We ran PBE+D3(BJ) on I-gold monobromide (under biaxial strain of -1.5% in the (001) plane) and found that its volume is 27.6 Å^3/atom. Experimentally, unstrained AuBr (I41/amd) has a volume of 27.85 Å³/atom (diffraction).
When bcc iron (Im$\bar{3}$m, No. 229) is calculated with PBE, the a is 2.831 Å, the density is 8.175 g cm⁻³, the mean NN distance is 2.452 Å, the min. Fe–1NN distance is 2.452 Å and the distance from Fe to its farthest first-shell neighbor is 2.452 Å. In experiments on it, a = 2.94 Å (δ, bcc, phase stable above 1400 C) and the density is 7.86 g/cm³ (α (bcc)).
We ran HSE06 on BaMnSb$_{2}$ (I4/mmm, No. 139) (+1.5% uniaxial deformation along [110], cell otherwise fixed) and found that its largest atomic spin magnetic moment is 4.349 μ_B. In the lab, BaMnSb2 (I4/mmm) shows an ordered moment of 3.95 μB (for Mn, at 4 K, by neutron diffraction, on a single crystal).
When Hf$_{2}$ZrSiO$_{8}$ (I$\bar{4}$m2, No. 119) (under biaxial strain of -0.75% in the (001) plane) is calculated with PBEsol, the harmonic average of the effective mass of holes over crystal directions is 2.689 mₑ, the energy relative to the unstrained structure is 1.671 meV atom⁻¹ and the mean in-plane stress σ$_{∥}$ (positive = tensile) is -2.789 GPa.
When InAl2P3 (Pmm2) is calculated with PBE (remark: without LO-TO splitting), the ω$_{max}$(Γ) is 433 cm^-1.
When silicon dioxide (SiO$_{2}$) (Ama2, No. 40) ((100) biaxial strain, ε$_{∥}$ = +2%, ε$_{⊥}$ = 0) is calculated with PBEsol, the energy relative to the unstrained structure is 1.692 meV atom⁻¹ and the mean in-plane stress σ$_{∥}$ (positive = tensile) is 1.248 GPa.
When BaFe$_{2}$S$_{4}$ (P6$_{3}$22, No. 182) (under uniaxial strain of +1% in the [11$\bar{2}$0] direction) is calculated with PET-OMat-S (machine-learned potential), the energy relative to the unstrained structure is 0.057 meV atom⁻¹ and the uniaxial stress (tension positive) is 0.060 GPa.
We ran LDA on InGa$_{2}$Sb$_{3}$ (P3m1, No. 156) (remark: doubtful) and found that its modulus of rigidity (Hill average) is 26.89 GPa, its isotropic Young's modulus in the Voigt–Reuss–Hill (VRH) scheme is 68.75 GPa, its C11 is 88.91 GPa, its C12 is 35.36 GPa, its C13 is 28.50 GPa and its C33 is 102.6 GPa.
When ZrWN2 (R-3m) (at 10 GPa) is calculated with r2SCAN, the electronic density of states near the Fermi level (within about 0.2 eV) is 0.423 states/eV per atom and the ⟨v$_{F}$⟩ is 6.480 10⁵ m/s.
When GaSc$_{3}$N$_{4}$ (P$\bar{4}$3m, No. 215) is calculated with PBEsol, the volume is 13.5 Å^3/atom.
We ran PBE on HgZnS$_{2}$ (P3m1, No. 156) (under biaxial strain of +0.5% in the (10$\bar{1}$0) plane) and found that its computed bandgap energy is 0.51 eV.
When Na$_{4}$RuIrO$_{6}$ (C2, No. 5) (under uniaxial strain of +0.5% in the [100] direction) is calculated with PBEsol, the a is 5.452 Å, the unit cell dimension b is 9.376 Å, the c-axis length is 5.572 Å, the density is 5.945 g cm⁻³, the mean NN distance is 2.103 Å and the min. Ir–1NN distance is 2.047 Å.
When PdNiZn$_{2}$ (P4/mmm, No. 123) (under uniaxial strain of -1.6% in the [110] direction) is calculated with PBE, the mean transverse normal strain is 0.843 %.
When Sc$_{2}$YN$_{3}$ (P$\bar{3}$m1, No. 164) is calculated with PET-MAD-S 1.6 (machine-learned potential), the volume is 12.4 Å^3/atom.
We ran PBEsol+U on titanium orthosilicate (TiSiO$_{4}$) (P2, No. 3) ((100) biaxial strain, ε$_{∥}$ = +3%, ε$_{⊥}$ = 0) and found that its computed bandgap energy is 4.15 eV.
We ran GFN1-xTB (tight binding) on GeSi$_{4}$ (R$\bar{3}$m, No. 166) ((0001) biaxial strain, ε$_{∥}$ = -1.5%, ε$_{⊥}$ = 0) and found that its computed bandgap energy is 0.34 eV. As measured, Si0.8Ge0.2 (alloy, amorphous) has an optical gap of 1.62 eV (film, hydrogenated (a-Si1-xGex:H), glow discharge).
We ran PET-MAD-S 1.6 (machine-learned potential) on AlSb (F-43m) and found that its E − E(P1) is -383.3 meV atom⁻¹.
We ran PBEsol on HfTiW$_{2}$N$_{4}$O$_{4}$ (Cm, No. 8) and found that its volume is 13.1 Å^3/atom.
When cubic perovskite SnTiO$_{3}$ is calculated with LDA (remark: without LO-TO splitting), the ω$_{max}$(Γ) is 524 cm^-1. Experimentally, SnTiO3 (R-3) has a highest zone-centre phonon of 706 cm⁻¹ (powder, 300 K, Raman).
We ran LDA on GeSn$_{3}$C$_{6}$ (R3m, No. 160) and found that its formation energy from the elements is 1.03 eV/atom.
When Hf2V2Si3Ge (Pm) (+0.8% biaxial strain in the (001) plane) is calculated with SevenNet-0 (machine-learned potential), the volume is 15.6 Å^3/atom.
We ran rev-vdW-DF2 on Pb$_{2}$BiNbO$_{6}$ (Pmm2, No. 25) (pressurized to 6 GPa) (remark: doubtful) and found that its harmonic average of the effective mass of holes over crystal directions is 0.629 mₑ.
When Mg3ZnO4 (P4/mmm) (-1.2% uniaxial strain along [001]) is calculated with PBE, the mean transverse normal strain is 0.360 %.
We ran rigid-ion Morse (force field) on Sr$_{2}$ZrSnO$_{6}$ (Fm$\bar{3}$m, No. 225) (remark: without LO-TO splitting) and found that its ω$_{max}$(Γ) is 934 cm^-1.
We ran PBE on willemite-II Si3N4 (I-43d) (remark: without LO-TO splitting) and found that its ω$_{max}$(Γ) is 906 cm^-1. As measured, Si3N4 (P63/m) has a highest zone-centre phonon of 1047 cm⁻¹ (Raman).
We ran MACE-MPA-0 (machine-learned potential) on HfTi$_{4}$Nb$_{2}$N$_{7}$ (R3m, No. 160) and found that its volume is 10.3 Å^3/atom.
When scandium mononitride (ScN) (Fm$\bar{3}$m, No. 225) (fixed TiN cell) is calculated with r2SCAN (remark: without LO-TO splitting), the ω$_{max}$(Γ) is 461 cm^-1. Experiment gives ScN (Fm-3m) a highest zone-centre phonon of 340.7 cm⁻¹ (film, spectroscopic ellipsometry).
We ran MACE-MPA-0 (machine-learned potential) on Ti$_{3}$Co$_{2}$Ni$_{2}$Si$_{5}$ (Pmm2, No. 25) (under biaxial strain of +1% in the (001) plane) and found that its energy relative to the unstrained structure is 1.549 meV atom⁻¹ and its mean in-plane stress σ$_{∥}$ (positive = tensile) is 1.786 GPa.
When B1 indium(III) nitride is calculated with PBE, the volume is 13.3 Å^3/atom. When InN (P63mc) is measured, the volume is 15.39 Å³/atom (diffraction).
We ran PBE on AuCuV$_{2}$Se$_{4}$ (P$\bar{6}$m2, No. 187) (fixed AuCuV$_{2}$S$_{4}$ cell) and found that its computed bandgap energy is 0.00 eV.
When FePd2PtNi4 (P4mm) (+0.75% uniaxial strain along [001]) is calculated with MACE-MPA-0 (machine-learned potential), the volume is 12.9 Å^3/atom.
When Pb2ZrTiO6 (P4mm) is calculated with GW (G0W0 from PBE), the computed smallest valence-to-conduction band gap at the same k-point is 3.250 eV.